[PBE] TaScLi2 (Pmm2), +0.75% uniaxial strain along [100]: mean Fermi velocity = 3.377 10⁵ m/s
[PBEsol] ZnAuNiPd (F-43m): mean Fermi velocity = 4.963 10⁵ m/s
[LDA] L12 Ni3Si, on the lattice of Ni3Ge: mean Fermi velocity = 1.641 10⁵ m/s, shear modulus (Hill average) = 104.8 GPa, Young's modulus (Hill average) = 269.1 GPa, elastic constant C11 = 316.7 GPa, elastic constant C12 = 152.4 GPa, elastic constant C44 = 123.4 GPa [experiment: unstrained Ni3Si (Pm-3m): Young's modulus 139.3 GPa]
[PBEsol] B2 PdCu: mean Fermi velocity = 3.609 10⁵ m/s, Drude plasma energy (mean over directions) = 5.668 eV, resistivity times mean free path, ρλ (mean over directions) = 9.373 10⁻¹⁶ Ω m²
[LDA] WInO2 (R-3m) (remark: doubtful): mean Fermi velocity = 6.548 10⁵ m/s
[SCAN] AuSbS2 (C2/m), at 4 GPa (remark: doubtful): mean Fermi velocity = 8.926 10⁵ m/s
[PBE] Ru2NbTa (P4/mmm), +1.5% biaxial strain in the (100) plane (remark: doubtful): mean Fermi velocity = 3.884 10⁵ m/s
[PBE] rock-salt TbN, -1.6% uniaxial strain along [111]: mean Fermi velocity = 0.884 10⁵ m/s, largest spin moment on one atom = 5.882 μB, energy relative to the unstrained cell = 3.298 meV/atom, uniaxial stress, positive in tension = -4.205 GPa [experiment: unstrained TbN (rock salt, Fm-3m): ordered moment 7 μB (for Tb)]
[AM05] NbP (P6_3/mmc), started as NiAs type (remark: doubtful): mean Fermi velocity = 3.105 10⁵ m/s
[LDA] NiCoMn2 (Pmmm) (remark: not the ground state; doubtful): mean Fermi velocity = 2.123 10⁵ m/s
[PBEsol] EuTe (Fm-3m), -2% uniaxial strain along [111]: mean Fermi velocity = 1.576 10⁵ m/s, largest spin moment on one atom = 6.596 μB, energy relative to the unstrained cell = 1.850 meV/atom, uniaxial stress, positive in tension = -0.821 GPa [experiment: unstrained EuTe (NaCl type, Fm-3m): ordered moment 6.94 μB (for Eu, extrapolated to 0 K)]
[PBEsol] PbTiCSn (P3m1) (remark: doubtful): mean Fermi velocity = 2.736 10⁵ m/s
[LDA] CuNiV (Imm2), -3% uniaxial strain along [001]: mean Fermi velocity = 3.788 10⁵ m/s, energy relative to the unstrained cell = 10.13 meV/atom, uniaxial stress, positive in tension = -10.36 GPa
[optB88-vdW] MnAu2 (I4/mmm) (remark: doubtful): mean Fermi velocity = 7.998 10⁵ m/s
[optB88-vdW] L12 In3Y (remark: doubtful): mean Fermi velocity = 6.730 10⁵ m/s
[RPBE] CoTi (Pm-3m), at 4 GPa: mean Fermi velocity = 3.563 10⁵ m/s
[optB88-vdW] BiAg3 (Pm-3m) (remark: doubtful): mean Fermi velocity = 10.61 10⁵ m/s
[PBE+rVV10L] CoSe (P6_3/mmc) (remark: doubtful): mean Fermi velocity = 3.195 10⁵ m/s
[PBE] Ti3Zn (Pm-3m), on the lattice of Ti3Au: mean Fermi velocity = 1.836 10⁵ m/s, shear modulus (Hill average) = 48.03 GPa, Young's modulus (Hill average) = 123.3 GPa, elastic constant C11 = 149.3 GPa, elastic constant C12 = 68.20 GPa, elastic constant C44 = 53.78 GPa
[PBEsol] Zn2Th (P6/mmm), +2.4% shear strain between [1-100] and [11-20] (remark: doubtful): mean Fermi velocity = 3.635 10⁵ m/s
[r2SCAN] hcp Cu (P6_3/mmc): mean Fermi velocity = 10.71 10⁵ m/s
[PBE] AgSn3 (Pm-3m), +4.5% shear strain between [001] and [110]: mean Fermi velocity = 7.921 10⁵ m/s, shear stress = 0.799 GPa
[PBEsol] CeTe (Fm-3m), +1.5% biaxial strain in the (001) plane: mean Fermi velocity = 0.965 10⁵ m/s, spin polarisation near the Fermi level = 76.89 %, largest spin moment on one atom = 0.858 μB, energy relative to the unstrained cell = 6.936 meV/atom, mean in-plane stress, positive in tension = 2.278 GPa [experiment: unstrained CeTe (Fm-3m): ordered moment 0.3 μB (for Ce)]
[PBEsol] NiAs (Fm-3m) (remark: doubtful): mean Fermi velocity = 7.844 10⁵ m/s
[r2SCAN] Ni3Cu (Pm-3m), at 8 GPa: mean Fermi velocity = 3.610 10⁵ m/s, largest spin moment on one atom = 0.598 μB
[AM05] alpha-MnTe (P63/mmc): mean Fermi velocity = 2.971 10⁵ m/s, largest spin moment on one atom = 4.028 μB [experiment: ordered moment 5 μB (NiAs type, for Mn)]
[LDA] L12-ordered AgCu3, -2% biaxial strain in the (001) plane (remark: doubtful): mean Fermi velocity = 8.317 10⁵ m/s
[PBE] AlCu (R-3m) (remark: doubtful): mean Fermi velocity = 7.656 10⁵ m/s
[LDA] ZrMoN2 (P-3m1), +2% biaxial strain in the (11-20) plane (remark: doubtful): mean Fermi velocity = 3.370 10⁵ m/s
[r2SCAN] fcc Ag: mean Fermi velocity = 14.66 10⁵ m/s, shear modulus (Hill average) = 30.50 GPa, Young's modulus (Hill average) = 83.41 GPa, elastic constant C11 = 126.6 GPa, elastic constant C12 = 94.23 GPa, elastic constant C44 = 46.52 GPa [experiment: shear modulus 30.3 GPa (293 K, isotropic aggregate), Young's modulus 75.8 GPa (298 K), C11 120 GPa (fcc, single crystal, 298 K), C12 93.67 GPa (300 K, adiabatic), C44 46.12 GPa (300 K, adiabatic)]
[PBEsol] B2 AlIr: mean Fermi velocity = 4.584 10⁵ m/s
[PBE] layered NiLiO2 (R-3m), +1.5% biaxial strain in the (0001) plane: mean Fermi velocity = 1.509 10⁵ m/s, spin polarisation near the Fermi level = 99.94 %, largest spin moment on one atom = 0.767 μB, energy relative to the unstrained cell = 3.548 meV/atom, mean in-plane stress, positive in tension = 4.722 GPa